[PBEsol] KLuS2 in No. 166: Debye temperature (elastic) = 296.3 K
[PBE] L12 TiPd3 in Pm-3m: mean Fermi speed = 2.407 10⁵ m/s
[PBEsol] GaInP2 in No. 156, +2.4% axial strain in the [0001] direction: average lateral strain = -0.493 %
[PET-OMat-S (machine-learned potential)] AgAl3Co in No. 156: volume = 16 A^3/atom
[LDA] L12 Ni3Si: volume = 10 A^3/atom
[CHGNet 0.3.0 (machine-learned potential)] SZr in No. 129: volume = 19 A^3/atom [measured: volume = 19.88 Å³/atom (diffraction)]
[WC] Cd2MgS2Se in I-4m2: theoretical band-gap energy = 1.3 eV
[GW (G0W0@PBE)] SiGe in P-6m2: theoretical band-gap energy = 0.9 eV [measured: Si0.5Ge0.5 (alloy, amorphous): optical gap = 1.43 eV (film, hydrogenated a-Si,Ge:H, about 50 at.% Ge, magnetron sputtered, Tauc plot)]
[PBE+rVV10L] fluorite-type CoSi2 in No. 225, +1.5% axial strain in the [001] direction: volume = 13 A^3/atom [measured: unstrained CoSi2 (Fm-3m): volume = 12.87 Å³/atom (diffraction)]
[PBE] rock-salt AgBr: volume = 25 A^3/atom [measured: volume = 24.04 Å³/atom (diffraction)]
[LDA] LuHgSn in F-43m: B0 = 71 GPa
[PET-OMAD-S (machine-learned potential)] Ti3BPb in Pm-3m: longitudinal sound speed in the polycrystalline material = 5.366 km s⁻¹, aggregate shear-wave velocity VS = 3.035 km s⁻¹, Debye temperature (elastic) = 398.4 K
[LDA] LiGaSe2 in I-42d: volume = 22 A^3/atom [measured: LiGaSe2 (Pna21): volume = 22.98 Å³/atom (diffraction)]
[PET-OMat-S (machine-learned potential)] CTaTi in No. 156: volume = 14 A^3/atom
[PBE] MgSSe2Zn2 in No. 119: elastic modulus C13 = 46.14 GPa, elastic modulus C33 = 78.61 GPa, elastic modulus C44 = 29.77 GPa, Hill-averaged Poisson ratio = 0.318, longitudinal sound speed in the polycrystalline material = 4.629 km s⁻¹, aggregate shear-wave velocity VS = 2.392 km s⁻¹
[PBEsol] TiSi2C3 in I-4m2 (remark: doubtful): orientationally averaged electronic relative permittivity εr,∞ = 10.99, static refractive index n(0) averaged over directions = 3.316
[r2SCAN] Ag2Pt in No. 164: DOS near EF (about ±0.2 eV) = 0.339 states/eV per atom, mean Fermi speed = 9.368 10⁵ m/s, polarization-averaged intraband plasma energy = 7.140 eV, intraband plasma energy for polarisation parallel to the basal plane = 7.728 eV, ħω_p,c = 5.788 eV, ⟨ρλ⟩ (orientational average) = 9.477 10⁻¹⁶ Ω m²
[PBE] Pd in No. 225, -1.2% axial strain in the [001] direction: in-plane ρλ product = 4.294 10⁻¹⁶ Ω m², ρλ product along [001] = 4.379 10⁻¹⁶ Ω m², strain energy Es = 0.452 meV/atom, uniaxial stress (tension positive) = -0.899 GPa
[PET-OMat-S (machine-learned potential)] AlRhRuTa in No. 99: frequency of the lowest Γ-point optical mode (negative values denote imaginary frequencies) = 117.6 cm-1
[WC] hcp Pb in No. 194 (remark: doubtful: it includes the strain energy of another functional's geometry): energy relative to the face-centred cubic (fcc) structure = 17.52 meV/atom
[r2SCAN] anti-rutile NTi2: DOS near EF (about ±0.2 eV) = 0.454 states/eV per atom, polarization-averaged intraband plasma energy = 3.967 eV, intraband plasma energy for polarisation parallel to the basal plane = 3.179 eV, ħω_p,c = 5.196 eV, ⟨ρλ⟩ (orientational average) = 12.74 10⁻¹⁶ Ω m², in-plane ρλ product = 20.08 10⁻¹⁶ Ω m²
[PBEsol] B8YZr3 in No. 191: volume = 10 A^3/atom
[B3LYP] Al4As3P in No. 215: theoretical band-gap energy = 2.9 eV
[r2SCAN] rock-salt SnAs in Fm-3m, at 4.5 GPa: λ = 0.424, average distance an electron travels between collisions at 300 K = 14.29 nm [measured: SnAs (Fm-3m) at ambient pressure: electron–phonon coupling constant = 0.66 (single crystal, by McMillan's formula, inverted McMillan equation from Tc and calorimetric Debye temperature)]